First-principles data

Na4GaCl5 (space group C2/m, #12), +2% isotropic strain within the (001) plane by DFT-PBEsol => computed bandgap 3.60 eV
cubic perovskite NaTaO3 by evGW0@r2SCAN => computed bandgap 4.10 eV [expt.: NaTaO3 (Pnma): band gap 3.91 eV]
KBiHf2O6 (space group R3, #146) by DFT (r2SCAN) => computed bandgap 3.91 eV
Ni6Ag2SnPb11 (space group Pm) by HSE12 => computed bandgap 0.00 eV
γ-PbGe4O9 by GW (G₀W₀@HSE06) => computed bandgap 6.10 eV
MnCoPd2Ni8 (space group P-1, #2) by HSE12s => computed bandgap 0.00 eV
PbSn2Mg2Te5 (space group I4mm) by GW (G₀W₀@HSE06) => computed bandgap 0.80 eV
Fe3IrSi4 (space group R3, #146) by MN15-L => computed bandgap 0.00 eV
Rh3Co4Ti (space group Pmm2, #25), fixed Rh3Co4Ni cell by DFT (r2SCAN) (remark: doubtful) => computed bandgap 0.00 eV
Ni2Cu7 (space group P-31m, #162) by hybrid DFT (HSE06) => computed bandgap 0.00 eV
KRuO3 (space group Pm-3m) by mTASK => computed bandgap 0.00 eV
BaCoC2O6 (space group R-3m, #166), ferromagnetic (10-10) sheets with alternating magnetization by hybrid DFT (HSE06) (remark: doubtful: the cells may be in different spin or electronic states, so their differences needn't come from the stated change) => computed bandgap 4.61 eV
In2O3 (space group Cmc21), +1.5% biaxial strain in the (001) plane by HSEsol => computed bandgap 2.55 eV [expt.: unstrained In2O3 (cubic, Ia-3): band gap 2.8 eV (direct)]
orthorhombic AgCNS, under biaxial strain of +3% in the (001) plane, other dimensions fixed by hybrid DFT (HSE06) => computed bandgap 3.48 eV [expt.: AgCNS (C2/c): band gap 3.4 eV (powder, nanostructure, diffuse reflectance)]
pyrite-type SiO2 by DFT (LDA) => computed bandgap 4.46 eV [expt.: SiO2 (phase not stated): band gap 9.0 eV (300 K)]
AlN (space group F-43m), at 12 GPa by evGW0@r2SCAN => computed bandgap 5.34 eV [expt.: AlN (zinc blende, F-43m) at ambient pressure: band gap 5.34 eV (indirect)]
C6H14P4O4Te2 (space group P-1, #2), +2.4% isotropic strain within the (001) plane by rVV10 => computed bandgap 0.56 eV
Cu3Au-type Pt3In, uniaxial strain ∥ [110]: +1.6%, transverse dimensions constant by OFR2 => computed bandgap 0.00 eV [expt.: unstrained Pt3In (Cu3Au type, Pm-3m): band gap 0 eV (a metal, no gap)]
InGaB2N4 (space group I-42m, #121) by DD-r2SCANH => computed bandgap 3.67 eV
C22H32Se4 (space group P-1, #2), fixed C22H32S4 cell by SCAN+rVV10 => computed bandgap 1.56 eV
BaCa3Se4 (space group Cmmm), on the lattice of BaCa3S4 by DD-RSH-CAM => computed bandgap 2.97 eV
Rb2AuTlF6 (space group Fm-3m, #225) by DFT (r2SCAN) (remark: doubtful) => computed bandgap 0.00 eV
Ta3Si4Ge2 (space group C2), on the lattice of V3Si4Ge2 by SCAN+rVV10 => computed bandgap 0.00 eV
Al4B3As7 (space group Imm2, #44) by hybrid DFT (HSE06) => computed bandgap 1.40 eV
Ti2VAu (space group P4/mmm, #123) by hybrid DFT (HSE06) => computed bandgap 0.00 eV
Co3CuIn4 (space group P3m1, #156) by HISS => computed bandgap 0.00 eV
AlB2 (space group P6/mmm, #191), +1% axial strain in the [11-20] direction by WC => computed bandgap 0.00 eV
hexagonal-diamond Ge, +1.5% isotropic strain within the (11-20) plane by HSE12s => computed bandgap 0.39 eV
TaWSi4 (space group P4/nmm, #129) by DFT-PBEsol => computed bandgap 0.00 eV
Zr2SnS2Se4 (space group P3m1, #156), fixed Zr2TiS2Se4 cell by rVV10 => computed bandgap 0.00 eV
Cr2TiTe2Se2 (space group Cm, #8), -1.5% axial strain in the [100] direction by SOGGA11 => computed bandgap 0.00 eV
Sr6Pt2Au (space group P-31m), +2.4% biaxial strain in the (0001) plane by WC => computed bandgap 0.00 eV